Crystal, Space group, Case, Method, Remark, Ionization energy [eV], observed
CsNaPH (11-20), P3m1, 15.2 Å thick, r2SCAN+D3(BJ), -, 2.95, -
InSbSe, -, "substitutional Pb impurity at the Sb site (site 2 of 2) in a sheet, on 1 of 12 sublattice sites", HSEsol, doubtful, 5.37, -
NaTmS₂O₈ (010), P2₁/m, 10.3 Å thick, PBEsol, -, 7.02, -
Ba2CN2I2, C2/m, "(010) surface, 4.7 Å film", PBEsol, -, 5.17, -
GaAl₄As₅ (100), I-4m2, 6.0 Å thick, vdW-DF3-opt2, -, 5.47, -
Zr₂TiS₆, C2/m, "freestanding sheet, 1 ML", vdW-DF-cx, -, 6.23, -
BaIrAlO6, P312, "(11-20) surface, 10.1 Å film", r2SCAN+D3(BJ), -, 5.83, -
SrHSBr (11-20), P6₃mc, 7.0 Å thick, HSE06, -, 6.06, -
FeWO₄Cl, P4/nmm, "freestanding sheet, 1 ML", r2SCAN, not the ground state, 8.43, -
orthorhombic GeS, -, "freestanding sheet, 4-layer-thick film", MS2, -, 4.96, "GeS (orthorhombic layered, Pnma): ionisation energy = 5.74 eV (XPS)"
InAsS₃, -, "neutral vacancy on the S sublattice (next to 1 As and 2 In) in a sheet, simulation box of 20 atoms", HSEsol, doubtful, 5.87, -
NaScS2, R-3m, "(11-20) surface, 7.4 Å film", PBEsol, -, 5.22, -
Ba₂InO₃F (100), P4/nmm, 6.2 Å thick, r2SCAN, -, 4.29, -
SiTe, Cmc2₁, "freestanding sheet, 3-layer-thick film", r2SCAN+D3(BJ), -, 4.65, -
GaAlSb2, I-42d, "(110) surface, 4.3 Å film", LDA, -, 5.16, -
Pt₃SeS₅, -, freestanding sheet, PBEsol, doubtful, 6.05, -
Bi2SeO6, Ccce, "(110) surface, 10.7 Å film", PBEsol, -, 6.60, -
ScWN₃ (010), P2₁/m, 3.5 Å thick, TM, -, 4.37, -
AgInHfS₃ (110), Cmcm, 7.0 Å thick, HSE06, -, 5.46, -
Cs₂CdGeTe₄ (100), I-42m, 9.0 Å thick, HSE06, -, 5.67, -
Mg₂Zn₃Se₅ (100), I-4m2, 4.1 Å thick, r2SCAN, -, 6.29, -
Cd₂OS (110), I-42d, 5.8 Å thick, r2SCAN, -, 5.89, -
ScGa₂AlO₆ (001), C2/c, 7.7 Å thick, BEEF-vdW, -, 6.73, -
HgZn₂S₃ (11-20), P3m1, 3.9 Å thick, r2SCAN, -, 6.20, -